First-principles data

Pd$_3$In (space group Pmma) was studied in DFT-LDA, where its volume equals 15.2 Å³/atom. In experiments on K3ScSi2O7 (P63/mmc), the volume is 14.28 Å³/atom (diffraction). Within DFT (r2SCAN), K$_3$ScSi$_2$O$_7$ (space group P6$_3$/mmc) is found to have a volume of 14.4 Å³/atom. ordered Ga$_2$Ge$_{0.5}$Si$_{0.5}$S (space group I$\bar{4}$) was studied in DFT (r2SCAN), where its volume equals 21.8 Å³/atom. Within DFT (r2SCAN), Cd(SeCN)2 (space group C2/m) is found to have a volume of 21.8 Å³/atom. RbSbP$_2$S$_6$ (space group P2$_1$) was studied in r²SCAN+rVV10, where its volume equals 25.3 Å³/atom. Within r²SCAN+rVV10, In$_3$SBr$_7$ (space group P3m1) is found to have a volume of 29.1 Å³/atom. Within r²SCAN+rVV10, AuSbTe (space group P3m1) is found to have a volume of 25.2 Å³/atom. SrMg$_3$Tl (space group P4/nmm) was studied in DFT (PBEsol), where its volume equals 27.0 Å³/atom. TiMoB$_4$ (space group Pmmm) was studied in DFT (r2SCAN), where its volume equals 8.6 Å³/atom. Experimentally, KN3 (I4/mcm) has a volume of 16.62 Å³/atom (diffraction). KN$_3$ (potassium azide) (space group C2/m) was studied in DFT (r2SCAN), where its volume equals 20.3 Å³/atom. Within r²SCAN+rVV10, Na$_4$CuAuAs$_2$ (space group Pmma) is found to have a volume of 21.3 Å³/atom. Within r²SCAN+D4, LiICl$_4$ (lithium tetrachloroiodate) (space group P4/n) is found to have a volume of 26.4 Å³/atom. Within DFT (PBE), Ta$_2$W$_5$Ru (space group P4/mmm) is found to have a volume of 16.3 Å³/atom. Within r²SCAN+rVV10, ZnBe$_2$(BO$_3$)$_2$ (space group P$\bar{1}$) is found to have a volume of 8.3 Å³/atom. Within r²SCAN+rVV10, Na$_3$VO$_3$S (space group R3c) is found to have a volume of 15.6 Å³/atom. Be2PdS3 (space group P-4m2) was studied in DFT (r2SCAN), where its volume equals 15.9 Å³/atom. BaAuGe (space group P-6m2) was studied in DFT (r2SCAN), where its volume equals 28.2 Å³/atom. Within hybrid DFT (HSE06), ordered Ag$_2$Se$_{0.5}$S$_{0.5}$ (space group Amm2) is found to have a volume of 23.4 Å³/atom. When Li2MgPb (Fm-3m) is measured, the volume is 19.49 Å³/atom (diffraction). Li2MgPb (space group Fm-3m) was studied in DFT (r2SCAN), where its volume equals 19.3 Å³/atom. Sr$_2$PdSiC$_6$ (space group R3m) was studied in DFT (PBEsol), where its volume equals 14.6 Å³/atom. Within r²SCAN+D4, Hg$_3$AlOF$_7$ (space group Cm) is found to have a volume of 13.8 Å³/atom. Within DFT (r2SCAN), Dy$_4$TiS$_6$ (space group C2/m) is found to have a volume of 21.8 Å³/atom. AsTeI (space group Pnma) was studied in r²SCAN+D4, where its volume equals 32.3 Å³/atom. Li$_2$FeInO$_4$ (space group Pm) was studied in r²SCAN+U, where its volume equals 11.8 Å³/atom. Within DFT (r2SCAN), Be2Al4BC3 (space group R-3m) is found to have a volume of 10.5 Å³/atom. TiNiSiH (space group P$\bar{6}$m2) was studied in DFT (PBEsol), where its volume equals 10.4 Å³/atom. Within DFT (r2SCAN), RbZnAs (space group P$\bar{6}$m2) is found to have a volume of 28.4 Å³/atom. Within DFT (r2SCAN), Na7Sn2H (space group Cmcm) is found to have a volume of 25.1 Å³/atom. Within r²SCAN+D4, Ge$_3$Te$_2$Se (space group P3m1) is found to have a volume of 26.3 Å³/atom. Within r²SCAN+rVV10, KIBr4 (space group I4/mcm) is found to have a volume of 35.7 Å³/atom. Within DFT (r2SCAN), SrAl$_4$S$_7$ (space group P6$_3$) is found to have a volume of 22.7 Å³/atom. Experiment gives Li3NbO4 (I-43m) a volume of 9.30 Å³/atom (295 K, diffraction). Within DFT (r2SCAN), cation-ordered rocksalt trilithium niobate is found to have a volume of 9.2 Å³/atom.